First-principles data

cadmium telluride [R3̄m] was studied in GLLB-SC, where its calculated smallest direct gap equals 0.969 eV. As measured, CdTe (F-43m) has a band gap of 1.5 eV (bulk).
Within HSE06+D3, In4Te2SeS [R3m] is found to have a calculated band gap of 0.99 eV.
Within DFT-PBEsol, AsBaMoO₆ [P3̄1m] is found to have a density of states within about 0.4 eV of the Fermi level of 0.269 states/eV per atom, a spin polarisation near the Fermi level of 53.72 %, a largest spin moment on one atom of 0.807 μB and an energy relative to the P312 order of 42.96 meV/atom.
Within vdW-DF2, Ag₇Ni [Fm3̄m] (remark: doubtful: it includes the strain energy of another functional's geometry) is found to have a formation energy of 0.25 eV per atom.
CaO₅SrW [P1] was studied in DFT-r2SCAN, where its calculated smallest direct gap equals 4.077 eV.
Within N12, Cu₂GeO₄ [C2/c] is found to have a calculated band gap of 0.00 eV.
Within DFT-HSE06, GaMg₂N [R3̄m] is found to have a volume of 15.8 Å³ per atom.
Within DFT-r2SCAN, Fe₂Mn₆Pd [C2/m] (with the lattice vectors of Fe₂PdNi₆) (remark: doubtful) is found to have a magnetic moment of 1.16 μB per atom.
Within vdW-DF-cx, MnIr2Ga4 [R-3m] is found to have a magnetic moment of 0.44 μB per atom.
Within DFT-HSE06, BaFeO₈S₂ [P3̄m1] (uniaxial strain ∥ [0001]: -0.75%) is found to have a calculated band gap of 3.86 eV.
Within DFT-HSE06, FeGaO₄ [I4₁md] (biaxially strained by +1.6% in the (001) plane, cell otherwise fixed) is found to have a calculated smallest direct gap of 1.070 eV and a largest spin moment on one atom of 2.678 μB.
Within DFT-r2SCAN, orthorhombic tungstic oxide [Pbcn] (8 GPa) is found to have a volume of 12.1 Å³ per atom. Experiment gives WO3 (P21/c) at ambient pressure a volume of 13.24 Å³/atom (diffraction).
AcCoO₆Ru [P312] was studied in optPBE-vdW, where its magnetic moment equals 0.22 μB per atom.
Ag₂AuGa₄Sr [I4/mmm] (uniaxial strain ∥ [001]: +1.2%) was studied in DFT-PBEsol, where its density of states within about 0.4 eV of the Fermi level equals 0.383 states/eV per atom and its uniaxial stress, positive in tension equals 0.511 GPa.
Within DFT (LDA), stannous bromide [P3̄m1] is found to have a volume of 31.5 Å³ per atom.
Within HSE06+D3(BJ), C₁₀H₆N₄O₄ [Fmmm] is found to have a volume of 9.7 Å³ per atom. When it is measured, the volume is 9.86 Å³/atom (293 K, diffraction).
AuOSY [Cmme] was studied in evGW@r2SCAN, where its calculated smallest direct gap equals 0.985 eV.
V4GaSi [P4/mmm] was studied in PET-MAD-S 1.6 (machine-learned potential) (remark: without LO-TO splitting), where its highest zone-center phonon equals 377 cm⁻¹.
Within DFT-PBEsol, Ga₃Zn [P4/mmm] (under uniaxial strain of +1.5% in the [110] direction, other dimensions fixed) (remark: doubtful) is found to have an energy relative to the unstrained cell of 0.756 meV/atom.
Within DFT-HSE06, La₂O₆SnSr [R3] (-1% isotropic strain within the (0001) plane) is found to have a calculated band gap of 5.16 eV.
La₇O₁₂Y [Pm] (-0.8% isotropic strain within the (001) plane) was studied in DFT-PBEsol, where its energy relative to the unstrained cell equals 1.438 meV/atom and its mean in-plane stress, positive in tension equals -1.788 GPa.
Cu₃Se₂ [R32] (with the lattice vectors of Pd₃Se₂) was studied in SCAN+rVV10, where its density of states within about 0.2 eV of the Fermi level equals 0.970 states/eV per atom.
I₄Li₂Sn [P1] (P1 configuration, 62% heteroatomic pairs) was studied in PET-OMAD-S+D3(BJ) (machine-learned potential), where its bulk modulus equals 21 GPa.
SSeSi [P2₁/c] (under uniaxial strain of +2% in the [001] direction, other dimensions fixed) was studied in r2SCAN+D3(BJ), where its median energy of the optical transitions equals 6.862 eV, its energy relative to the unstrained cell equals 1.882 meV/atom and its uniaxial stress, positive in tension equals 1.256 GPa.